Computed values

Q: What does r2SCAN meta-GGA give for Ge₃Sn₄ (space group P3̄m1, No. 164)?
A: The formation enthalpy is 0.26 eV/atom.

Q: What does DFT (PBEsol) give for delafossite PdCoO₂?
A: The cell volume per atom is 10.1 Å³/atom.

Q: What does DFT (PBEsol) give for Pb₂CdSnS₄ (space group R3m, No. 160) (remark: doubtful)?
A: The average electron effective mass is 0.16 m0.

Q: What does PET-MAD-S 1.6 (machine-learned potential) give for In₆AlP₂Sb₅ (space group R3m, No. 160)?
A: The lowest ω_opt(Γ) (< 0 if imaginary) is 21.95 cm^-1.

Task: estimate the HSE06+D3 result for γ-GaSe (at 4.5 GPa).
Answer: computed minimum vertical band gap 1.899 eV
In experiments on GaSe (R3m) at ambient pressure, the band gap is 2.0 eV.

Q: What does rMS-RPBEl give for UCoAl (space group P6̄2m, No. 189) (+2.25% biaxial strain in the (0001) plane)?
A: The magnetic moment per atom is 0.38 μB/atom.

Task: estimate the r2SCAN meta-GGA result for In₄GaN₅ (space group I4/m, No. 87) (+1.6% uniaxial strain along [100]).
Answer: E_strain 2.043 meV/atom and axial stress under uniaxial loading (tensile positive) 3.501 GPa

Q: What does DFT (PBEsol) give for Sc₄InSnC₂ (space group P6̄m2, No. 187)?
A: The c33 is 184.5 GPa, the c44 is 52.69 GPa, the Hill-averaged Poisson ratio is 0.236, the speed of sound (longitudinal, polycrystalline) is 5.901 km s⁻¹, the polycrystalline transverse sound velocity is 3.470 km s⁻¹ and the Debye temperature (elastic) is 437.7 K.

Task: estimate the HSE06 hybrid DFT result for Ge₂MnSe₄ (space group C2/m, No. 12) (spins up-up-down).
Answer: computed bandgap 0.00 eV

Task: estimate the r2SCAN meta-GGA result for ZrIr₂Au (space group P4/mmm, No. 123) (+2% uniaxial strain along [001], other dimensions held) (remark: doubtful).
Answer: E_strain 7.238 meV/atom

Task: estimate the PET-OMat-S (machine-learned potential) result for Hf₂NbSn (space group Cmcm, No. 63).
Answer: cell volume per atom 20.8 Å³/atom

Task: estimate the HSE06 hybrid DFT result for SiS (space group C2/m).
Answer: computed minimum vertical band gap 1.229 eV

Q: What does r2SCAN+D3(BJ) give for Ga₄TeSe₂S (space group P3m1, No. 156)?
A: The formation enthalpy is -0.61 eV/atom.

Task: estimate the PBEsol+DMFT result for Mn₃Pt₂PdNi₂ (space group Pmmm, No. 47).
Answer: computed bandgap 0.00 eV

Q: What does PET-OMat-S (machine-learned potential) give for V5Mo4 (space group P-3m1)?
A: The c44 is 66.68 GPa, the Hill-averaged Poisson ratio is 0.404, the speed of sound (longitudinal, polycrystalline) is 5.726 km s⁻¹, the polycrystalline transverse sound velocity is 2.294 km s⁻¹ and the Debye temperature (elastic) is 318.0 K.

Task: estimate the DFT (PBEsol) result for InB6N4P3 (space group Imm2).
Answer: formation enthalpy -0.28 eV/atom

Task: estimate the r2SCAN meta-GGA result for Mg₂Ti₂Ir₂InAl (space group P4̄m2, No. 115).
Answer: orientationally averaged effective hole mass (harmonic average) 0.663 m0 and median ħω of optical transitions 2.672 eV

Q: What does r2SCAN meta-GGA give for LaZn₂GeSb (space group P4/nmm, No. 129)?
A: The cell volume per atom is 22.4 Å³/atom.

Q: What does DFT (PBEsol) give for Pd3Al (space group P63/mmc)?
A: The DOS within ~0.2 eV of EF is 0.831 states/eV per atom.

Q: What does DFT (PBEsol) give for Hf₂ZrTiO₈ (space group P4̄2m, No. 111)?
A: The formation enthalpy is -3.50 eV/atom.

Task: estimate the HSE06+D3(BJ) result for C₈H₉N₃O₂S₂ (space group P1̄, No. 2).
Answer: cell volume per atom 10.1 Å³/atom
In experiments on it, the volume is 10.53 Å³/atom (293 K, diffraction).

Q: What does PET-OMat-S (machine-learned potential) give for Hf2Ir2Co2InSi (space group P-4m2)?
A: The modulus of rigidity (Hill average) is 39.82 GPa, the Young's modulus E in the Hill approximation is 110.6 GPa, the c11 is 267.8 GPa, the c12 is 119.0 GPa, the c13 is 129.3 GPa and the c33 is 211.2 GPa.

Task: estimate the HSE06 hybrid DFT result for PbMg4S3Se2 (space group Imm2).
Answer: cell volume per atom 26.4 Å³/atom

Task: estimate the HSE06+D3 result for C18H10Cl2O2Te2 (space group P21/c).
Answer: computed bandgap 1.69 eV

Task: estimate the HSE12 result for cubic TaC (-1.2% biaxial strain in the (111) plane).
Answer: DOS within ~0.2 eV of EF 0.234 states/eV per atom, Fermi velocity averaged over the Fermi surface 12.67 10⁵ m/s, E_strain 7.041 meV/atom and average in-plane stress (σxx + σyy)/2 (tensile > 0) -8.803 GPa

Task: estimate the optB88-vdW result for La₄Zn₃Cu (space group Pmm2, No. 25) (remark: doubtful: it includes the strain energy of another functional's geometry).
Answer: formation enthalpy -0.24 eV/atom

Q: What does TM give for Pb₂SnSiSb₄ (space group I4̄, No. 82)?
A: The formation enthalpy is 0.12 eV/atom.

Q: What does GW (G₀W₀@r2SCAN) give for Pb₇SSe₅Te (space group R3m, No. 160)?
A: The computed minimum vertical band gap is 0.734 eV.

Task: estimate the PET-OMat-S (machine-learned potential) result for LaY2Co2B2O3 (space group I4/mmm) (+0.5% biaxial strain in the (001) plane).
Answer: E_strain 0.536 meV/atom and average in-plane stress (σxx + σyy)/2 (tensile > 0) 1.364 GPa

Q: What does PBEsol+SOC give for Fe5Al3 (space group Cmmm)?
A: The magnetic moment per atom is 0.42 μB/atom.

Task: estimate the PET-OMAD-S (machine-learned potential) result for CsRbBrI (space group P4/mmm, No. 123) (-2% uniaxial strain along [100]).
Answer: E_strain 0.602 meV/atom and axial stress under uniaxial loading (tensile positive) -0.175 GPa

Q: What does HSE06 hybrid DFT give for Al₂ZrO₅ (space group Cmcm, No. 63)?
A: The formation enthalpy is -3.23 eV/atom.